DFT results

Formula; Space group; Case; Functional; Result; experimental value
Cs2Pt(SeO3)2; C2/m; -; r2SCAN; "density of states effective mass for electrons 2.5 m₀; N_C (300 K) 1e+20 cm⁻³; energy distance from the lowest conduction band to the next 0.91 eV; m_h 9.3 m₀; hole DOS mass m_dh 14 m₀; hole effective density of states (Nv) at room temperature 1.4e+21 cm⁻³"; -
AgRhF4; P21/c; -; r2SCAN; "elastic modulus c44 51.8 GPa; elastic modulus c55 16.7 GPa; elastic modulus c66 32.6 GPa; elastic modulus c15 15.9 GPa; elastic modulus c25 9.9 GPa; elastic modulus c35 19.3 GPa"; -
Cs2KCdF5; Immm; -; r²SCAN + spin-orbit coupling; r2SCAN band gap with spin-orbit coupling 4.89 eV; -
La3Rh4Al7; C2/m; -; r2SCAN; "Al 3p orbital occupancy per atom 2.0; barycentre of the filled part of the Al 3p band referenced to the Fermi energy -3.08 eV"; -
Ba2TiO4; I4/mmm; -; r2SCAN; "valence-band hole effective mass within the ab plane 1.9 m₀; hole eff. mass (c direction) 1.0 m₀"; -
Y3CuGe2; Pnma; -; r2SCAN; volume 22.8 A^3/atom; -
BaCa2PdO5; Immm; -; r2SCAN; "optical absorption per unit volume of a small spherical particle in water between 400 and 700 nm 5.9 μm²/μm³; optical absorption per unit volume of a small spherical particle in water between 700 and 1350 nm 3.1 μm²/μm³"; -
BiSbBr6; C2; -; r²SCAN+rVV10; "in-plane electron effective mass 0.52 m₀; density of states effective mass for electrons 0.86 m₀; N_C (300 K) 2e+19 cm⁻³; energy distance from the lowest conduction band to the next 0.54 eV; m_h 2.0 m₀; in-plane effective mass of holes 2.5 m₀"; -
AuSn3; I-42m; -; r2SCAN; "plasma energy 4.02 eV; rms Fermi velocity ⟨v_F²⟩^(1/2) 6.14 ×10⁵ m/s; interconnect figure of merit ρλ 20.7 ×10⁻¹⁶ Ω m²; min. plasma freq. 3.09 eV; maximum plasma energy ħω_p 5.42 eV; electrical resistivity times electron mean free path (ρ·λ) for transport along the best axis 12.5 ×10⁻¹⁶ Ω m²"; -
LaMg2Ni2; I4/mmm; -; r2SCAN; "Ni–Ni nearest-neighbor distance 2.35 angstrom; shortest Mg–Ni distance 2.69 angstrom; shortest La–Ni distance 3.11 angstrom"; -
SrPt2Zn2; I4/mmm; -; r2SCAN; density of states at the Fermi energy including spin-orbit interaction 0.26 per eV per atom; -
CuSiO3; Pmma; -; r²SCAN+rVV10; "mean atoms-in-molecules (AIM) basin volume for Cu 10.3 Å^3; mean atoms-in-molecules (AIM) basin volume for Si 2.8 Å^3; mean atoms-in-molecules (AIM) basin volume for O 14.3 Å^3"; -
Mn2Co4Zn3; P-3m1; -; r2SCAN; "optical absorption per unit volume of a small spherical particle in water between 400 and 700 nm 15 μm²/μm³; optical absorption per unit volume of a small spherical particle in water between 700 and 1350 nm 7.1 μm²/μm³"; -
W2N3; Cm; -; r2SCAN; shortest W–N distance 1.98 angstrom; -
Ca3GaAl3; C2/m; -; r2SCAN; "Al–Al nearest-neighbor distance 2.62 angstrom; shortest Ga–Al distance 2.64 angstrom; shortest Ca–Al distance 3.15 angstrom"; -
Sr2PdAg3; Pmm2; -; r2SCAN; "elastic shear modulus 17.2 GPa; Young's modulus of elasticity 45.9 GPa; Poisson's ratio (μ) 0.34; calculated density 6.49 g/cm^3; hydrostatic bulk modulus 42.1 GPa; universal anisotropy index A^U 0.51"; -
La2GaAl7; P4mm; -; r2SCAN; "elastic modulus c11 101 GPa; elastic modulus c12 55.5 GPa; elastic modulus c13 59.8 GPa; elastic modulus c33 119 GPa; elastic modulus c44 37.3 GPa; elastic modulus c66 47.6 GPa"; -
Eu4LuSn3S12; Pmc21; 151Eu Mössbauer spectrum; r2SCAN; ⟨δ⟩ relative to EuF3 -9.5 mm/s; -
ScZr5Zn4; P4/mmm; -; r2SCAN; "imaginary dielectric function ε_2 (interband only) at 3 eV 14; imaginary dielectric function ε_2 (interband only) at 5 eV 7.4"; -
perovskite YGaO3; Pnma; -; r2SCAN; "elastic modulus c44 99.3 GPa; elastic modulus c55 82.5 GPa; elastic modulus c66 131 GPa"; -
NaIn(PO4)F; C2/c; -; r2SCAN; "hull distance 0.0 meV/atom; cohesive energy 4.83 eV atom⁻¹; calculated density 4.16 g/cm^3"; -
Ca2LaAu; Cmcm; -; r2SCAN; total spin magnetic moment with spin-orbit coupling 0.25 μB per formula unit; -
C8H40N4O16P4; P21/c; -; r²SCAN+rVV10; "elastic shear modulus 12.3 GPa; Young's modulus of elasticity 31.2 GPa; Poisson's ratio (μ) 0.26; calculated density 1.65 g/cm^3; hydrostatic bulk modulus 21.6 GPa; universal anisotropy index A^U 0.44"; -
Na6MgO4; P63mc; -; r2SCAN; calculated smallest direct band-gap energy E_g,dir 2.87 eV; -
KCuBr2; Cmcm; -; r²SCAN+rVV10 shifted to the HSE06 gap; "refractive index n (λ → ∞) 1.86; high-frequency dielectric constant 3.45; real part of the complex refractive index at 589 nm 1.91; Δn (long-wavelength limit) 0.026; optical birefringence at 589 nm 0.030; Abbe number 20"; -
La4ZrN4; R-3m; -; r²SCAN+rVV10; "imaginary dielectric function ε_2 (interband only) at 0.5 eV 64; imaginary dielectric function ε_2 (interband only) at 0.75 eV 31; imaginary dielectric function ε_2 (interband only) at 1 eV 19; imaginary dielectric function ε_2 (interband only) at 1.25 eV 12; imaginary dielectric function ε_2 (interband only) at 1.5 eV 5.5; imaginary dielectric function ε_2 (interband only) at 2 eV 3.1"; -
InTi3Se6; P-3m1; -; r²SCAN+rVV10; "imaginary dielectric function ε_2 (interband only) at 3 eV 8.2; imaginary dielectric function ε_2 (interband only) at 5 eV 9.2"; -
C15H10BF2NO; P-1; -; r²SCAN + spin-orbit coupling; "magnitude of the valence-band spin splitting 0.00 meV; valence-band spin-splitting coefficient α 0.00 eV Å; spin-splitting energy ΔE (CB) 0.00 meV; coefficient α of the linear-in-k spin splitting in the conduction band 0.00 eV Å"; -
CaMg2Pd; Cmcm; -; r2SCAN; "average Bader charge of Ca 1.32 e; average Bader charge of Mg 0.95 e; average Bader charge of Pd -3.23 e"; -
Ba3U2O7; C2; -; r²SCAN+U; "effective mass of electrons along the crystallographic b axis 0.88 m₀; electron m* at 5° relative to the a–b plane normal 0.90 m₀; electron effective mass along a direction 5° from [100] 1.8 m₀"; -
C22H19NOSe; P1; -; r²SCAN+rVV10; volume 9.9 A^3/atom; volume = 10.32 Å³/atom (100 K, diffraction)
ZrFe4Sn; F-43m; -; r2SCAN; "fractional change in magnetic moment per fractional change in volume 0.96; hydrostatic bulk modulus 112 GPa"; -